{"formula": "orthorhombic SbNbSe4", "sg": "Cmmm", "case": "fixed SbNbS4 cell", "xc": "LDA", "mean distance to the nearest neighbour [Å]": 2.464, "mean distance from the Se site to its 3 nearest neighbours [Å]": 2.522}
{"formula": "tetragonal Ba2CaTeO6", "sg": "I4/m", "xc": "MACE-MPA-0 (machine-learned potential)", "remark": "doubtful", "volume [Å³ per atom]": 15.5}
{"formula": "orthorhombic Ru2Rh3CoAl6", "sg": "Pmmm", "xc": "r2SCAN", "density of states within about 0.4 eV of the Fermi level [states/eV per atom]": 0.272}
{"formula": "trigonal SnSi5C6", "sg": "P3m1", "case": "+0.75% (10-10) biaxial strain", "xc": "PET-MAD-S 1.6 (machine-learned potential)", "energy relative to the unstrained cell [meV/atom]": 1.861, "mean in-plane stress, positive in tension [GPa]": 3.490}
{"formula": "orthorhombic Ta2NbN3", "sg": "Imm2", "case": "-1.2% (001) biaxial strain", "xc": "PBE", "density of states within about 0.4 eV of the Fermi level [states/eV per atom]": 0.115}
{"formula": "rhombohedral B5As2Sb3", "sg": "R3m", "xc": "PBE", "computed smallest direct gap [eV]": 0.835}
{"formula": "Cd2Zn2S3Se", "sg": "P3m1", "xc": "Stillinger-Weber (force field)", "lowest optical phonon at the zone centre (negative if imaginary) [cm⁻¹]": 58.00}
{"formula": "PtInAl", "sg": "F-43m", "case": "+3.6% biaxial strain in the (001) plane", "xc": "r2SCAN", "density of states within about 0.2 eV of the Fermi level [states/eV per atom]": 0.379, "mean Fermi velocity [10⁵ m/s]": 10.90, "energy relative to the unstrained cell [meV/atom]": 21.79, "mean in-plane stress, positive in tension [GPa]": 5.198}
{"formula": "wurtzite BeO", "sg": "P6_3mc", "case": "under biaxial strain of +2.4% in the (10-10) plane, other dimensions fixed", "xc": "revPBE+D3(BJ)", "remark": "doubtful; without LO-TO splitting", "highest zone-center phonon [cm⁻¹]": 936, "lab value": "unstrained BeO (bromellite, P63mc): highest zone-centre phonon 1097 cm⁻¹ (Raman)"}
{"formula": "trigonal MoTa3Co8", "sg": "P3m1", "xc": "EAM (force field)", "shear modulus (Hill average) [GPa]": 62.77, "Young's modulus (Hill average) [GPa]": 169.2, "elastic constant C11 [GPa]": 283.3, "elastic constant C12 [GPa]": 140.7, "elastic constant C13 [GPa]": 133.2, "elastic constant C33 [GPa]": 290.0}
{"formula": "AlWMo2", "sg": "P2/m", "case": "+1.6% biaxial strain in the (100) plane", "xc": "EAM (force field)", "volume [Å³ per atom]": 16.7}
{"formula": "rhombohedral BP", "sg": "R3m", "xc": "LDA", "volume [Å³ per atom]": 15.4, "lab value": "BP (F-43m): volume 11.68 Å³/atom (diffraction)"}
{"formula": "CaCl2", "case": "sheet", "xc": "LDA", "electron effective mass [electron masses]": 0.93}
{"formula": "rock-salt YTe", "sg": "Fm-3m", "xc": "WC", "density of states within about 0.2 eV of the Fermi level [states/eV per atom]": 0.555, "mean Fermi velocity [10⁵ m/s]": 8.139}
{"formula": "LiMg2Pt", "sg": "Fm-3m", "case": "+1% biaxial strain in the (001) plane", "xc": "PBE", "lowest optical phonon at the zone centre (negative if imaginary) [cm⁻¹]": 154.8}
{"formula": "rhombohedral Mn2Ni4HgGe", "sg": "R-3m", "xc": "PBE", "magnetic moment [μB per atom]": 1.04}
{"formula": "orthorhombic CrNbO4", "sg": "Cmmm", "xc": "PET-OMat-S (machine-learned potential)", "shear modulus (Hill average) [GPa]": 82.13, "Young's modulus (Hill average) [GPa]": 216.2, "Poisson's ratio (Hill average)": 0.316, "longitudinal speed of sound in a polycrystal [km/s]": 7.756, "transverse speed of sound in a polycrystal [km/s]": 4.023, "elastic Debye temperature [K]": 595.8, "lab value": "CrNbO4 (alloy, P42/mnm): shear modulus 100 GPa, Young's modulus 253 GPa"}
{"formula": "monoclinic GeSi2C2Sn", "sg": "Cm", "case": "under uniaxial strain of +1.5% in the [010] direction", "xc": "PBEsol", "volume [Å³ per atom]": 15.2}
{"formula": "HfWCSi", "sg": "R3m", "xc": "MACE-MPA-0 (machine-learned potential)", "volume [Å³ per atom]": 14.0}
{"formula": "SrNbO3", "sg": "P4/mbm", "xc": "MACE-MPA-0 (machine-learned potential)", "formation energy [eV per atom]": -2.92}
{"formula": "α-quartz SiO2", "sg": "P3221", "case": "+3% uniaxial strain along [1-100]", "xc": "PBE", "lowest optical phonon at the zone centre (negative if imaginary) [cm⁻¹]": 95.30}
{"formula": "Pb2ZrTiO6", "sg": "Pmm2", "case": "-2.25% biaxial strain in the (100) plane", "xc": "SevenNet-0 (machine-learned potential)", "volume [Å³ per atom]": 13.7}
{"formula": "hexagonal Na6CS", "sg": "P-6m2", "xc": "PBEsol", "formation energy [eV per atom]": 0.15}
{"formula": "trigonal Nb3TiC3Si", "sg": "P3m1", "xc": "MACE-MPA-0 (machine-learned potential)", "formation energy [eV per atom]": -0.65}